Simulation summary

Calculations on tetragonal OsLi6N4 (space group P4_2/nmc) (spin-unpolarized) with DFT-r2SCAN yield a volume of 10 Å³ per atom.

Calculations on tetragonal GaInCu2S4 (space group I-4) with r2SCAN+rVV10 yield a volume of 20 Å³ per atom.

Calculations on trigonal Ca2MgC3O9 (space group P31c) with DFT-r2SCAN yield a volume of 11 Å³ per atom.

Calculations on tetragonal Sr2Na (space group P4/nmm) with DFT-r2SCAN yield a volume of 50 Å³ per atom.

In the lab, Mn2LiKSi4O12 (C2/m) shows a volume of 11.74 Å³/atom (diffraction). Calculations on norrishite (Mn2LiKSi4O12) with r2SCAN+U yield a volume of 12 Å³ per atom.

Calculations on monoclinic SrBaSiSe4 (space group P2_1/m) with r2SCAN+rVV10 yield a volume of 29 Å³ per atom.

With r2SCAN+rVV10, we obtain for tetragonal Bi2AgAc (space group P4/nmm) a volume of 30 Å³ per atom.

When VMnNaO4 (Pnma) is measured, the volume is 12.49 Å³/atom (293 K, diffraction). Calculations on orthorhombic VMnNaO4 (space group Pnma) with r2SCAN+U yield a volume of 12 Å³ per atom.

With DFT-r2SCAN, we obtain for orthorhombic Mn3Rb2S4 (space group Ibam) a volume of 25 Å³ per atom.

With DFT-r2SCAN, we obtain for triclinic Nb2Li6O7 (space group P-1) a volume of 10 Å³ per atom.

With DFT-r2SCAN, we obtain for rhombohedral TiAlN2 (space group R-3m) a volume of 9 Å³ per atom.

Experiment gives Sn2Rb2O3 (R-3m) a volume of 23.07 Å³/atom (diffraction). With r2SCAN+rVV10, we obtain for rhombohedral Sn2Rb2O3 (space group R-3m) a volume of 23 Å³ per atom.

In the lab, Ba4Si3Br2 (P21/c) shows a volume of 31.82 Å³/atom (diffraction). Calculations on Ba4Si3Br2 (space group P21/c) with r2SCAN+rVV10 yield a volume of 32 Å³ per atom.

Calculations on monoclinic SrIBr2 (space group C2/m) with r2SCAN+rVV10 yield a volume of 41 Å³ per atom.

With DFT-r2SCAN, we obtain for Fe3P (space group I-4) a volume of 11 Å³ per atom.

With DFT-r2SCAN, we obtain for rhombohedral La2CaO (space group R-3m) (spin-unpolarized) a volume of 30 Å³ per atom.

Experimentally, Si3N4 (P31c) has a volume of 10.49 Å³/atom (diffraction). With r2SCAN+rVV10, we obtain for α-Si3N4 a volume of 10 Å³ per atom.

When SnMnTl2Te4 (I-42m) is measured, the volume is 31.72 Å³/atom (175 K, diffraction). Calculations on tetragonal SnMnTl2Te4 (space group I-42m) with r2SCAN+rVV10 yield a volume of 32 Å³ per atom.

With DFT-r2SCAN, we obtain for monoclinic Nb2LiO5 (space group Cc) a volume of 12 Å³ per atom.

When BeLiAs (P4/nmm) is measured, the volume is 14.57 Å³/atom (diffraction). Calculations on tetragonal BeLiAs (space group P4/nmm) with r2SCAN+rVV10 yield a volume of 14 Å³ per atom.

Calculations on monoclinic Mn4Li2N3 (space group P2_1/c) with DFT-r2SCAN yield a volume of 11 Å³ per atom.

With DFT-r2SCAN, we obtain for tetragonal NiCaGe3 (space group I4mm) a volume of 18 Å³ per atom.

With r2SCAN+U, we obtain for triclinic Fe15O16 (space group P1) a volume of 11 Å³ per atom.

Calculations on trigonal Cu4LiSe4 (space group P-3m1) (spin-unpolarized) with DFT-r2SCAN yield a volume of 18 Å³ per atom.

With DFT-r2SCAN, we obtain for triclinic Ta2Bi4O11 (space group P-1) a volume of 15 Å³ per atom.

As measured, Al2MgO4 (Fd-3m) has a volume of 9.45 Å³/atom (diffraction). With SCAN, we obtain for normal spinel Al2MgO4 a volume of 9 Å³ per atom.

Experimentally, MnBa2B6O12 (R-3) has a volume of 11.78 Å³/atom (diffraction). Calculations on rhombohedral MnBa2B6O12 (space group R-3) with r2SCAN+U yield a volume of 12 Å³ per atom.

With r2SCAN+rVV10, we obtain for hexagonal MgRbI3 (space group P6_3/mmc) a volume of 39 Å³ per atom.

Calculations on rhombohedral Ni12BaSi6 (space group R-3m) with DFT-r2SCAN yield a volume of 13 Å³ per atom.

In the lab, Rb2O (Fm-3m) shows a volume of 25.52 Å³/atom (diffraction). With r2SCANh, we obtain for antifluorite Rb2O (space group Fm-3m) a volume of 25 Å³ per atom.

With DFT-r2SCAN, we obtain for monoclinic Na2H5B (space group Cm) a volume of 11 Å³ per atom.

With r2SCAN+rVV10, we obtain for monoclinic Al2Zn3Te6 (space group C2) a volume of 30 Å³ per atom.